cubic CaGeO3 perovskite (space group Pm-3m) / DFT-r2SCAN / computed electronic band gap 1.7 eV
ordered Ga₀.₅Al₀.₅P₀.₇₅Sb₀.₂₅ (space group Cm, No. 8) / DFT-HSE06 / computed electronic band gap 1.4 eV
GaAl3N4 (space group Amm2), +1% uniaxial strain along [100] / DD-RSH-CAM / computed electronic band gap 5.3 eV [experimental value: Al0.75Ga0.25N (alloy, wurtzite, P63mc): band gap 5.25 eV (film, 300 K, deep-UV photoluminescence)]
ordered In₀.₄Al₀.₆As (space group I4̄m2, No. 119) / DFT-HSE06 / computed electronic band gap 1.7 eV
Cs₃LaLu₂S₆ (space group Cm, No. 8) / DFT-PBEsol / computed electronic band gap 2.2 eV
Fr₂BiP₂ (space group Fmmm, No. 69) / MN12-SX / computed electronic band gap 0.3 eV
AgLaSn (space group I4/mmm) / DFT-HSE06 / computed electronic band gap 0.0 eV
ordered CaSe₀.₈Te₀.₂ (space group Immm, No. 71) / DD-r2SCANH / computed electronic band gap 3.2 eV
Ba₂NiZn (space group R3m, No. 160) / vdW-DF3-opt2 / computed electronic band gap 0.0 eV
ZnNbF₆ (space group P312, No. 149) / r2SCAN+rVV10 (remark: doubtful: a missing or small moment may come from starting with too little spin, or none) / computed electronic band gap 0.0 eV
CuNbO₃ (space group C2/m, No. 12), +2.4% biaxial strain in the (001) plane, other dimensions held / DFT-HSE06 / computed electronic band gap 2.1 eV [experimental value: unstrained CuNbO3 (C2/m): band gap 2.0 eV]
NaAg₂ScCl₆ (space group R3̄, No. 148), +2% uniaxial strain along [1-100], other dimensions held / DFT-HSE06 (remark: doubtful: the cell may not be fully relaxed) / computed electronic band gap 4.6 eV
ordered ZnS₀.₅Se₀.₅ (space group P4̄m2, No. 115) / DFT-HSE06 / computed electronic band gap 2.8 eV
GeSi2 (space group I-4m2), -1.2% uniaxial strain along [001] / PBE0 / computed electronic band gap 1.6 eV
Ni4InGe3 (space group Im-3m), on the lattice of Ni4AlGe3 / optB86b-vdW / computed electronic band gap 0.0 eV
Sc₂Se₂Te (space group Immm, No. 71), +1% biaxial strain in the (100) plane / DFT-PBEsol / computed electronic band gap 0.4 eV